DFT results

| Crystal | Space group | Case | Method | Remark | Result | experiment |
|---|---|---|---|---|---|---|
| WCo3 | P-6m2 | - | GGA-PBEsol | - | plasma energy (carriers by spin, each) 3.3 eV; states at Fermi level (carriers by spin, each) 0.52 per eV per atom; electron phonon coupling lambda (carriers by spin, each) 0.73; transport electron phonon coupling (carriers by spin, each) 0.66 | - |
| NdCrO3 | #62 | - | r²SCAN+U | 4f levels left out | calculated band gap 3.0 eV | optical gap = 3.1 eV (at room temperature, from a Tauc plot of absorption, on a polycrystal) |
| phe-BeP2N4 | - | - | r²SCAN | - | isochoric specific heat at 298 K 0.679 J/(g K) | - |
| Tb2SiO4Se | #57 | - | r²SCAN | - | rms displacement along one axis at 298 K (Tb) 0.073 Å; rms displacement along one axis at 298 K (Si) 0.060 Å; rms displacement along one axis at 298 K (O) 0.075 Å; rms displacement along one axis at 298 K (Se) 0.087 Å | - |
| Nb4AlC3 | P63/mmc | at 600 K | r²SCAN | - | median free path (heat carriers) 34 nm; median speed (heat carriers) 2.5 km/s; median lifetime (heat carriers) 13 ps | - |
| monoclinic Y2WO6 | - | inner-shell 1s electrons of O atoms, reference: IrO2, in space group 136 | r²SCAN | - | binding energy from the valence band top 527.75 eV; binding energy shift -2.25 eV; initial state part of the shift -3.70 eV; screening part of the shift 1.45 eV | - |
| Pd3Tl2S2 | R-3m | - | r²SCAN | - | mean on site force constant (Pd) 116 N/m; mean on site force constant (Tl) 58 N/m; mean on site force constant (S) 137 N/m | - |
| Ag3PS4 | #31 | conduction-band electrons | HSE06 + SOC | - | Seebeck coefficient at 900 K (doping 1e+18 per cm³) -465 μV/K; Seebeck coefficient at 900 K (doping 1e+19 per cm³) -272 μV/K; Seebeck coefficient at 900 K (doping 1e+20 per cm³) -112 μV/K | - |
| K2P2O5F2 | #15 | - | r²SCAN | - | calculated band gap 6.0 eV | - |
| Ca4Ta2O9 | P-3c1 | holes | HSE06 + SOC | The holes are so heavy that they may hop rather than move in bands, which the calculation assumes | Seebeck coefficient at 600 K (doping 1e+18 per cm³) 844 μV/K; Seebeck coefficient at 600 K (doping 1e+19 per cm³) 646 μV/K; Seebeck coefficient at 600 K (doping 1e+20 per cm³) 447 μV/K; Seebeck coefficient at 600 K (doping 1e+21 per cm³) 246 μV/K | - |
| Ag3Mg4F12 | #204 | - | r²SCAN | - | nearest neighbours (Mg–F) 1.99 Å; nearest neighbours (Ag–F) 2.31 Å | - |
| Pr3RuO7 | #38 | - | r²SCAN | - | nearest neighbours (Ru–O) 1.92 Å; nearest neighbours (Pr–O) 2.30 Å | - |